orthorhombic-I HfO2 (Pbca), (001) surface, 5.0 Å film by DFT (PBEsol) → E_vac − E_CBM 4.11 eV [expt.: HfO2 (phase not stated): electron affinity = 2.7 eV]
rock salt stannous selenide, (001) surface plane, thickness t = 15.0 Å by r2SCAN meta-GGA → E_vac − E_CBM 3.77 eV [expt.: SnSe (orthorhombic (GeS-type, Pnma)): electron affinity = 4.03 eV ((100) face, photoemission plus optical absorption)]
GeSi5 (Imm2), (010) surface plane, d_slab = 17.4 Å, hydrogen termination by HSE06@PBE → E_vac − E_CBM 3.47 eV
ZrHf2S3Se3 (Cm), 2D sheet, 1L by PBE+D3(BJ) → E_vac − E_CBM 5.10 eV
vacancy-ordered double perovskite rubidium hexabromostannate(IV), (111) surface plane, thickness t = 12.3 Å by PBE0@PBE → E_vac − E_CBM 4.26 eV
aluminum(III) oxide (R-3), (11-20) surface plane, thickness t = 9.6 Å by DFT (PBEsol) → E_vac − E_CBM 3.63 eV [expt.: Al2O3 (phase not stated): electron affinity = 1 eV]
BiSbI6 (P312), 2D sheet, 3-layer-thick film by r2SCAN+D3(BJ) → E_vac − E_CBM 3.99 eV
HfSn2Se6 (C2/m), sheet, 1 layer by PBE+D3(BJ) → E_vac − E_CBM 5.49 eV
Ga2In3P4As (R3m), (11-20) surface plane, thickness t = 6.2 Å by DFT (PBE) → E_vac − E_CBM 4.58 eV
Cu2ClBr (Pmc21), (010) surface plane, thickness t = 19.8 Å by DFT (PBEsol) → E_vac − E_CBM 4.26 eV
α-quartz SiO2 (P3221), (0001) surface, 11.0 Å film by HSE06@PBE → E_vac − E_CBM 4.34 eV [expt.: SiO2 (amorphous): electron affinity = 0.9 eV (298 K)]
tetragonal scheelite BiVO4 (I41/a), (001) surface, 11.6 Å film by DFT (PBEsol) → E_vac − E_CBM 5.09 eV
Ca2SeTe (R3m), (11-20) surface, 4.7 Å film by r2SCAN meta-GGA → E_vac − E_CBM 2.59 eV
InGaSSe (R3m), sheet, 2 layers by HSE06 hybrid DFT (remark: doubtful) → E_vac − E_CBM 4.12 eV
BiSbSeTe2 (P21/m), 2D sheet, 2-layer-thick film by HSEsol → E_vac − E_CBM 4.57 eV
Na2MgPb (P63/mmc), (10-10) surface, 4.5 Å film by TPSS → E_vac − E_CBM 2.46 eV
zirconium titanate, slab model of the (100) surface, thickness t ≈ 8 Å by DFT (PBE) → E_vac − E_CBM 3.86 eV
Al2In3P2As3 (R3m), (11-20) surface plane, thickness t = 6.2 Å by HSE06 hybrid DFT → E_vac − E_CBM 4.48 eV
LiSbF2Br2 (Pmn21), (100) surface plane, thickness t = 7.8 Å by rSCAN → E_vac − E_CBM 3.48 eV
orthorhombic barium dichloride (Pnma), (001) surface plane, thickness t = 14.0 Å by r2SCAN meta-GGA → E_vac − E_CBM 1.16 eV
α-gallium sesquioxide, (0001) surface plane, thickness t = 9.0 Å by PBE+D3 → E_vac − E_CBM 3.94 eV [expt.: Ga2O3 (C2/m): electron affinity = 4 eV (approximate)]
GaAlO3 (R3c), (11-20) surface plane, thickness t = 7.3 Å by HSE06@PBE → E_vac − E_CBM 4.24 eV
AlGaN2, slab model of the (11-20) surface, ~8 Å thick, outermost Ga replaced by In by DFT (PBEsol) → E_vac − E_CBM 4.01 eV
Pb5S4Se (I4/mmm), (110) surface plane, thickness t = 11.8 Å by r2SCAN meta-GGA → E_vac − E_CBM 3.11 eV
Zn2STe (R3m), (11-20) surface, 6.1 Å film by HSE06@PBE → E_vac − E_CBM 3.48 eV
MgGeAs2 (Pna21), (010) surface, 8.4 Å film by PBEsol+D3 → E_vac − E_CBM 4.19 eV
SnSi4C3Ge2 (R3m), (11-20) surface plane, thickness t = 3.5 Å by DFT (PBE) → E_vac − E_CBM 4.04 eV
Al2Ga2InAs5 (Cm), (010) surface plane, thickness t = 8.2 Å by PBE+D3(BJ) → E_vac − E_CBM 3.94 eV
Ga2TeSe (P3m1), 2D sheet, 3-layer-thick film by HSEsol (remark: doubtful) → E_vac − E_CBM 4.64 eV
diantimony trisulfide (C2/m), 2D sheet, 3-layer-thick film by PBE+D3(BJ) → E_vac − E_CBM 4.86 eV
magnesium metagermanate (C2/m), (001) surface plane, thickness t = 17.8 Å by DFT-LDA → E_vac − E_CBM 4.99 eV
HgSe, (110) film, about 9 Å thick by WC → E_vac − E_CBM 4.73 eV